Computed values

r²SCAN+U gives V<sub>4</sub>O<sub>9</sub>(OH) (Aem2) a shear modulus of 30 GPa and an E of 76 GPa.
r²SCAN+U predicts that FeF3 (Pm-3m) has an atomic volume of 14.3 A^3/atom. When FeF3 (R-3c) is measured, the volume is 12.98 Å³/atom (diffraction).
r2SCAN meta-GGA gives La<sub>2</sub>MoO<sub>6</sub> (P-3m1) a magnetic moment per atom of 0.00 Bohr magnetons per atom.
r²SCAN+U predicts that MnAlZrO<sub>5</sub> (Cc) has a calculated smallest valence-to-conduction band separation at the same k-point of 1.04 eV.
HSE06 fit to orders predicts that NaFeCr<sub>4</sub>S<sub>8</sub> (F-43m) (transition: Curie) has a mean-field Curie temperature from HSE06 energy mapping of 405 K, a Weiss temperature θ from exchange constants fitted to HSE06 spin-configuration energies of -178 K, a magnon bandwidth from HSE06 energy mapping of 92 meV and a HSE06 spin wave stiffness coefficient from exchange constants fitted to spin configurations of 191 meV Å².
r²SCAN+rVV10 gives LiAgFe<sub>2</sub>Te<sub>4</sub> (I-4) a calculated density of 5.32 g/cm^3, an energy relative to competing phases of 77 meV atom⁻¹ and a crystal binding energy relative to isolated atoms of 3.31 eV atom⁻¹.
r²SCAN+rVV10 predicts that Mg<sub>2</sub>(SO<sub>4</sub>)S (P-1) has a calculated smallest valence-to-conduction band separation at the same k-point of 3.77 eV.
r2SCAN meta-GGA predicts that MnGe<sub>2</sub> (Pmmm) has a calculated density of 6.72 g/cm^3, an energy relative to competing phases of 112 meV atom⁻¹, a crystal binding energy relative to isolated atoms of 3.65 eV atom⁻¹ and a density of states at the Fermi energy of 0.23 per eV per atom.
r2SCAN meta-GGA predicts that CrNi<sub>2</sub>Ir (P4<sub>2</sub>/mmc) has an atomic volume of 12.0 A^3/atom.
r²SCAN+U predicts that LiBeTiF7 (Cm) has a shear modulus of 19 GPa and an E of 44 GPa.
rev-vdW-DF2 gives BiGaCl<sub>6</sub> (Cm) a calculated density of 3.41 g/cm^3 and an energy relative to competing phases of 40 meV atom⁻¹.
r²SCAN+DMFT at 600 K with a fixed double counting predicts that FePd<sub>2</sub>Be<sub>3</sub> (P4/mmm) (double counting: fixed, bands: r2scan, kelvin: 600) has a smaller of the magnetic-ion shares of the valence and conduction band edge states in DMFT, taken as 0 when no gap exists or a wide band sets it of 0.00 %.
r2SCAN meta-GGA gives Cr<sub>2</sub>MoO<sub>6</sub> (Pbcn) a magnetic moment per atom of 0.00 Bohr magnetons per atom.
r2SCAN meta-GGA gives a (11-20) slab of BeS (P6<sub>3</sub>mc) a VBM depth below vacuum of 6.84 eV.
r2SCAN meta-GGA predicts that BaPF (P222<sub>1</sub>) has a calculated density of 4.11 g/cm^3 and a crystal binding energy relative to isolated atoms of 4.66 eV atom⁻¹.
r2SCAN meta-GGA gives SrMn<sub>2</sub>Ge (Pmmn) an atomic volume of 23.6 A^3/atom.